First-principles data

We ran r2SCAN+SOC on ZrPd5Ga [P4/mmm] and found that its mean atomic volume is 16 Å³ per atom.
We ran DFT-PBEsol on La2PdZnSb2O2 [P-4m2] and found that its mean atomic volume is 20 Å³ per atom.
We ran BEEF-vdW on In13C2 [R-3m] and found that its mean atomic volume is 31 Å³ per atom.
We ran MACE-MPA-0 (machine-learned potential) on ZrSiC2 [P3m1] (+1.5% biaxial strain in the (0001) plane) and found that its mean atomic volume is 14 Å³ per atom.
When Co3Al2 [R-3m] (+0.8% strain applied along the [0001] axis) is calculated with EAM (force field), the mean atomic volume is 14 Å³ per atom.
When Mg2Sc2Co [I4/mmm] (at 2 GPa) is calculated with DFT-PBEsol, the mean atomic volume is 19 Å³ per atom.
When TaW3Se8 [Imm2] is calculated with rev-vdW-DF2, the mean atomic volume is 21 Å³ per atom.
We ran SevenNet-0 (machine-learned potential) on AuNi2Sn3 [P6_3/mmc] and found that its mean atomic volume is 19 Å³ per atom.
When antimony tetroxide (SbO2) [I4_1/amd] is calculated with DFT-r2SCAN, the mean atomic volume is 15 Å³ per atom. In experiments on SbO2 (Pna21), the volume is 12.90 Å³/atom (diffraction).
We ran DFT-PBEsol on Nb3WFe2 [P4/mmm] (spin-restricted) and found that its mean atomic volume is 15 Å³ per atom.
When Zr2IrRu3 [R-3m] is calculated with DFT-PBEsol, the mean atomic volume is 16 Å³ per atom.
We ran GFN1-xTB (tight binding) on Mo2TiPtSe8 [P2/m] (at 2 GPa) (remark: doubtful: it relaxed to a cell whose proportions differ from the given one's by over 8%) and found that its mean atomic volume is 19 Å³ per atom.
When Hf8Ni4As3P [Cm] (+0.75% biaxial strain in the (001) plane) is calculated with DFT-r2SCAN, the mean atomic volume is 17 Å³ per atom.
When Cd3S2Te [Cm] is calculated with DFT-PBEsol, the mean atomic volume is 28 Å³ per atom.
When C8H6BrN3O2 [P-1] ((001) plane strained biaxially by -2.4%) is calculated with r2SCAN+rVV10, the mean atomic volume is 10 Å³ per atom. Experimentally, unstrained C8H6BrN3O2 (P-1) has a volume of 11.27 Å³/atom (298 K, diffraction).
We ran DFT (LDA) on manganese disilicide (MnSi2) [Fm-3m] (remark: doubtful) and found that its mean atomic volume is 13 Å³ per atom.
We ran DFT-PBEsol on Nb4Si2BC [P312] and found that its mean atomic volume is 14 Å³ per atom.
We ran MACE-MPA-0 (machine-learned potential) on Ba3Sr3Ir3Al2Ga [Cm] and found that its mean atomic volume is 35 Å³ per atom.
We ran DFT-HSE06 on TlYbBr3 [Pm-3m] (remark: doubtful: two programs disagree under PBEsol) and found that its mean atomic volume is 36 Å³ per atom.
We ran DFT (LDA) on ZnAs2Te [R3m] and found that its mean atomic volume is 25 Å³ per atom.
When ScAg2GaS4 [P1] is calculated with DFT-PBEsol, the mean atomic volume is 22 Å³ per atom.
We ran PET-OMat-S (machine-learned potential) on UAgP2 [I4/mmm] and found that its mean atomic volume is 18 Å³ per atom.
We ran DFT (LDA) on GeSnSTe [P4/mmm] (at 4 GPa) and found that its mean atomic volume is 24 Å³ per atom.
We ran SevenNet-l3i5 (machine-learned potential) on TaMo2Si2C5 [P3m1] and found that its mean atomic volume is 12 Å³ per atom.